LAK run on fluorite-type BaF2 (remark: without LO-TO splitting) finished: top zone-centre optical mode = 250 cm-1; vs experiment: highest zone-centre phonon 240.9 cm⁻¹ (fluorite, single crystal, 300 K, Raman spectroscopy)
LAK run on YFe3 in R-3m finished: E_form = 0.06 eV atom⁻¹
HSE run on Pr2Te4O11 in C2/c, No. 15 finished: cell volume per atom = 15.9 A^3/atom; vs experiment: volume 15.30 Å³/atom (diffraction)
PBE+D3 run on TmNi2B2C in I4/mmm finished: cell volume per atom = 10.4 A^3/atom
RPBE run on barite-type SrSO4 finished: lattice parameter along the a axis = 8.605 Å, b-axis lattice constant = 5.598 Å, cell parameter along the c axis = 7.100 Å; vs experiment: a = 8.371, b = 5.355, c = 6.87 Å (diffraction, on the paper's own axes)
GGA-PBEsol run on monoclinic Ag3VO4 finished: calculated bandgap energy = 0.80 eV
revPBE+D3 run on Dy-211 (BaDy2CuO5) finished: E_form = -2.70 eV atom⁻¹
PBEsol-1/2 run on Tl4Ta2S11 in P-1, on the r2SCAN+rVV10 structure finished: calculated E_g (direct) = 1.65 eV
HSE run on tetragonal CsAuCl3 perovskite in I4/mmm, No. 139 finished: cell volume per atom = 32.5 A^3/atom; vs experiment: volume 30.49 Å³/atom (diffraction)
optB86b-vdW run on Dy4GaSbS9 in Aea2, No. 41 finished: lattice parameter along the a axis = 13.450 Å, b-axis lattice constant = 13.737 Å, cell parameter along the c axis = 13.964 Å; vs experiment: a = 13.476, b = 13.81, c = 14.011 Å (293 K, diffraction, on the paper's own axes)
r2SCAN+D3 run on CdI2-type CoBr2 (remark: D3 may have made this false; in its own antiferromagnetic order) finished: magnetic moment = 0.00 μB per atom
rev-vdW-DF2 run on CrBr3 in R-3, No. 148 (remark: without LO-TO splitting) finished: top zone-centre optical mode = 291 cm-1; vs experiment: highest zone-centre phonon 278 cm⁻¹ (rhombohedral BiI3 type, single crystal, Raman spectroscopy)
PBE+D3 run on CsCl-type TmCd finished: lattice parameter along the a axis = 3.646 Å; vs experiment: a = 3.645 Å (diffraction)
r2SCAN0 run on Nd2Te3 in Pnma, on the r2SCAN+rVV10 structure (remark: 4f levels left out) finished: calculated bandgap energy = 1.16 eV; vs experiment: Nd2Te3 (phase not stated): band gap 0.8 eV
GGA-PBE run on BaGd2CuO5 in Pnma, No. 62 finished: high-frequency dielectric constant ε_∞ = 6.70
PET-OMATPES (a learned potential that was trained on r2SCAN), at its own relaxed structure and not DFT's run on cubic Laves phase YAl2 finished: cell volume per atom = 20.2 A^3/atom
LDA run on PtHg2 in P4/mmm finished: cell volume per atom = 21.1 A^3/atom; vs experiment: volume 21.33 Å³/atom (diffraction)
r²SCAN run on D022 VNi3 finished: E_form = -0.23 eV atom⁻¹
optB86b-vdW run on Sm2Mn3Sb4S12 in C2/m, No. 12 finished: E_form = -0.86 eV atom⁻¹
LAK run on pyrite-type RhSe2 in Pa-3, No. 205 finished: Rh spin moment = 0.00 Bohr magnetons
r2SCANh run on Eu in Im-3m, No. 229 finished: cell volume per atom = 46.1 A^3/atom
BLYP run on Ni3TeO6 in R3, No. 146 finished: longitudinal sound speed = 6.26 km/s, transverse sound velocity v_t = 3.31 km/s, Debye temperature T_D = 493 K
revPBE run on double perovskite Ba2NiWO6 finished: E_form = -2.14 eV atom⁻¹
r²SCAN run on hauerite (MnS2) in Pa-3, No. 205 finished: E_form = -0.72 eV atom⁻¹; vs experiment: formation enthalpy -0.7735 eV/atom (298 K)
r2SCAN-L run on CrCl2 in Pnnm, No. 58 finished: Cr spin moment = 3.35 Bohr magnetons; vs experiment: ordered moment 3.68 μB (for Cr, 4.2 K)
r2SCANh run on matlockite-type BaClF finished: cell volume per atom = 23.4 A^3/atom; vs experiment: volume 23.25 Å³/atom (diffraction)
PBE0 run on orthorhombic GdAlO3 finished: incompressibility = 203 GPa; vs experiment: bulk modulus 203 GPa (perovskite, isotropic aggregate)
RPBE run on C14 HfMn2 in P63/mmc finished: E_form = -0.24 eV atom⁻¹; vs experiment: formation enthalpy -60.9 kJ/mol (powder, high-temperature direct synthesis calorimetry)
GGA-PBE run on α-BiFeO3 finished: incompressibility = 94 GPa; vs experiment: bulk modulus 100 GPa (powder, synchrotron XRD in a diamond anvil cell at room temperature)
optB88-vdW run on CaGeO3 perovskite in Pnma, No. 62 finished: incompressibility = 173 GPa; vs experiment: bulk modulus 194 GPa (orthorhombic perovskite, single crystal, high-pressure single-crystal X-ray diffraction)
r2SCANh run on alpha-Bi finished: elastic stiffness coefficient c33 = 25.0 GPa, elastic stiffness coefficient c44 = 13.0 GPa, elastic stiffness coefficient c66 = 24.4 GPa; vs experiment: C33 38.2 GPa (single crystal, 295 K), C44 11.2 GPa (trigonal, single crystal, 298 K, adiabatic), C66 19.41 GPa (290 K, ultrasonic pulse echo)
HSE06 with spin-orbit coupling run on Bi12TiO20 in I23, No. 197, single point on the r2SCAN geometry finished: calculated E_g (direct) = 3.49 eV